K4ZnAsP [R3m] (+3% uniaxial strain along [11-20]) was studied in DFT-PBEsol (remark: doubtful), where its hole mass (harmonic mean over directions) equals 2.140 m_e.

the Ag-In-Bi compound AgInBi2 [Immm] was studied in DFT-PBE, where its lattice constant a equals 3.541 Å, its lattice constant b equals 4.678 Å, its lattice constant c equals 13.88 Å, its density equals 9.256 g/cm³, its mean distance to the nearest neighbour equals 3.013 Å and its shortest distance from Bi to its first shell of neighbours equals 3.093 Å.

Within CHGNet 0.3.0 (machine-learned potential), an ultrathin sheet of MoSSe (+0.5% biaxial strain in its plane) is found to have a lowest optical phonon at the zone centre (negative if imaginary) of 151.6 cm⁻¹.

Li2NbBiO6 (lithium niobium bismuth oxide) [R-3] (+2.4% biaxial strain in the (0001) plane) was studied in DFT-PBEsol, where its energy relative to the unstrained cell equals 7.130 meV/atom and its mean in-plane stress, positive in tension equals 4.391 GPa.

Within SevenNet-l3i5 (machine-learned potential), La2TiRuO6 (lanthanum titanium ruthenium oxide) [P4/mmm] is found to have an elastic constant C44 of 23.27 GPa.

Within PBE+D3(BJ), ScTaSe2Te2 [P3m1] (+2% uniaxial strain along [11-20], other dimensions held) is found to have an energy relative to the unstrained cell of 2.248 meV/atom and a uniaxial stress, positive in tension of 1.670 GPa.

Within DFT-PBEsol, Li4SiO4 (lithium orthosilicate) [Cmcm] (on the lattice of Li4GeO4) (remark: doubtful) is found to have a hole mass (harmonic mean over directions) of 2.946 m_e.

Within SCAN, ScLuAl2O6 (scandium lutetium aluminum oxide) [I-42m] is found to have a theoretical band gap of 3.46 eV.

As measured, unstrained Mo4GaSe8 (F-43m) has a volume of 20.20 Å³/atom (65 K, diffraction). lacunar spinel Mo4GaSe8 (-1.6% biaxial strain in the (001) plane) was studied in PET-OMat-S (machine-learned potential), where its volume equals 20.4 Å³ per atom.

Within DFT-PBEsol, LaYPt4Pb4 [P4mm] (remark: doubtful) is found to have a density of states at the Fermi level of 0.558 states/eV per atom.

Experiment gives Si3N4 (P31c) a = 7.748, c = 5.618 Å (α, 298 K) and a density of 3.2 g/cm³ (α, 300 K). Within DFT-PBEsol, alpha-silicon nitride is found to have a lattice constant a of 7.771 Å, a lattice constant c of 5.633 Å, a density of 3.163 g/cm³, a mean distance to the nearest neighbour of 1.732 Å, a shortest distance from Si to its first shell of neighbours of 1.726 Å and a longest distance from Si to its first shell of neighbours of 1.753 Å.

Experiment gives C (diamond, Fd-3m) a highest zone-centre phonon of 1331 cm⁻¹ (Raman). C (carbon) [Cmcm] was studied in DFT-r2SCAN (remark: without LO-TO splitting), where its highest zone-center phonon equals 1352 cm⁻¹.

MgHg3Zn2S6 [P3m1] was studied in DFT-PBEsol (remark: doubtful: it includes the strain energy of another functional's geometry), where its formation energy equals -0.56 eV per atom.

Within PBE+D3(BJ), AlCl3 [C2/m] (-0.75% biaxial strain in the (001) plane) (remark: without LO-TO splitting) is found to have a highest zone-center phonon of 446 cm⁻¹.

Within rigid-ion Morse (force field), Ba3Zr2SnO9 (barium zirconium tin oxide) [P4/mmm] is found to have a shear modulus (Hill average) of 101.0 GPa, a Young's modulus (Hill average) of 253.2 GPa, an elastic constant C11 of 342.9 GPa, an elastic constant C12 of 86.67 GPa, an elastic constant C13 of 87.99 GPa and an elastic constant C33 of 333.6 GPa.

GaAlPSb [P3m1] was studied in DFT-r2SCAN, where its shear modulus (Hill average) equals 41.76 GPa, its Young's modulus (Hill average) equals 104.2 GPa, its elastic constant C11 equals 131.1 GPa, its elastic constant C12 equals 44.09 GPa and its elastic constant C13 equals 28.44 GPa.

Zr2WMoS8 (zirconium tungsten molybdenum sulfide) [P3m1] (-0.75% uniaxial strain along [1-100]) was studied in DFT (LDA) (remark: doubtful), where its density of states within about 0.4 eV of the Fermi level equals 0.159 states/eV per atom.

the Hf-Fe-Pt compound Hf2FePt3 [R-3m] was studied in DFT-r2SCAN, where its magnetic moment equals 0.37 μB per atom.

Within DFT-r2SCAN, Ru2CoNiSi8 (ruthenium cobalt nickel silicide) [C2/m] (+2% biaxial strain in the (001) plane) is found to have a density of states within about 0.4 eV of the Fermi level of 0.194 states/eV per atom, an energy relative to the unstrained cell of 9.256 meV/atom and a mean in-plane stress, positive in tension of 5.510 GPa.

Experimentally, ZrGeO4 (I41/a) has a bulk modulus of 238 GPa. ZrGeO4 [Cmmm] was studied in DFT-PBEsol, where its bulk modulus equals 223 GPa.

Measurements on CuGaS2 (chalcopyrite, I-42d) find a highest zone-centre phonon of 372 cm⁻¹ (Raman spectroscopy). Within SevenNet-l3i5 (machine-learned potential), CuGaS2 (copper gallium sulfide) [P3m1] (remark: without LO-TO splitting) is found to have a highest zone-center phonon of 366 cm⁻¹.

SnCdSeTe [R3m] (on the lattice of SnGeSeTe) was studied in rVV10, where its density of states within about 0.2 eV of the Fermi level equals 0.143 states/eV per atom and its mean Fermi velocity equals 4.814 10⁵ m/s.

Within MS2, Pd2InAl3 [Fmm2] (+2% biaxial strain in the (100) plane) is found to have a density of states within about 0.2 eV of the Fermi level of 0.398 states/eV per atom.

ZnMn2O4 (zinc manganite) [Fddd] was studied in DFT-r2SCAN, where its largest spin moment on one atom equals 3.710 μB.